Computed values

InAl5As3P3 (space group P3m1, No. 156); DFT (PBEsol); calculated E_gap 0.57 eV
ZrAuIn (space group F-43m, No. 216), constrained to the TiAuIn lattice; SCAN; calculated E_gap 0.80 eV
RbZnInBr6 (space group P312); B3PW91; calculated E_gap 4.19 eV
ordered Sc0.5Al0.5N (space group P2/m, No. 10); HSE06 hybrid DFT; calculated E_gap 1.91 eV
TaGeP (space group P4/nmm, No. 129); HSE03; calculated E_gap 0.00 eV
Ba3La (space group P-6m2), on the lattice of Ba3Sr; HSE06 hybrid DFT; calculated E_gap 0.00 eV
In7P5As2 (space group R3m, No. 160); HSE06 hybrid DFT; calculated E_gap 0.87 eV
WRh (space group Pmma, No. 51); HSE06 hybrid DFT; calculated E_gap 0.00 eV; vs measured: WRh (phase not stated): band gap 0 eV (a metal, no gap)
SiO2 (space group Ibam, No. 72), -3.6% (010) biaxial strain, out-of-plane dimension fixed; rev-vdW-DF2; calculated E_gap 5.80 eV; vs measured: unstrained SiO2 (phase not stated): band gap 8.95 eV
CdSiCl6 (space group R-3, No. 148); HSE06 hybrid DFT; calculated E_gap 3.63 eV
Sr6S5Se (space group C2/m, No. 12), biaxially strained by +0.75% in the (001) plane; r²SCAN+D3(BJ)-ATM; calculated E_gap 2.81 eV
B2 CoFe (space group Pm-3m, No. 221), biaxially strained by +2.4% in the (110) plane; r2SCAN meta-GGA; calculated E_gap 0.00 eV; vs measured: unstrained CoFe (phase not stated): band gap 0 eV (metallic, no gap)
NaIrS2 (space group R-3m, No. 166); GW (G₀W₀@r²SCAN); calculated E_gap 1.92 eV
VRu2Zn (space group P4/mmm, No. 123), at a pressure of 16 GPa; DFT (PBEsol); calculated E_gap 0.00 eV
Cd2ZnTe3 (space group P3m1), -0.5% biaxial strain in the (0001) plane; HSE06 hybrid DFT; calculated E_gap 1.55 eV
ordered Cs1.5Rb0.5AuP (space group Pm, No. 6), biaxially strained by -3% in the (001) plane; r²SCAN0; calculated E_gap 2.02 eV
TiZrPtS6 (space group P3m1, No. 156); r²SCAN+D3(BJ); calculated E_gap 0.42 eV
KRb2ScCl6 (space group R-3); HSE06 hybrid DFT; calculated E_gap 5.81 eV
ordered Mg0.25Zn0.75Se0.75Te0.25 (space group R3m, No. 160); DFT (PBEsol); calculated E_gap 0.69 eV
Tl2HSI (space group P4mm, No. 99); HSE06 hybrid DFT; calculated E_gap 2.09 eV
Ba2SrLu4O9 (space group R3); rVV10; calculated E_gap 3.25 eV
AlSiCN (space group P3m1, No. 156), biaxially strained by -1.2% in the (0001) plane; r2SCAN meta-GGA; calculated E_gap 3.71 eV
ZrV4W (space group F-43m, No. 216); HISS; calculated E_gap 0.00 eV
GaAl2N3 (space group P4/nmm), at 20 GPa; MS2; calculated E_gap 3.26 eV; vs measured: GaAl2N3 (alloy, P63mc): band gap 4.87 eV (film, optical transmittance and reflectance)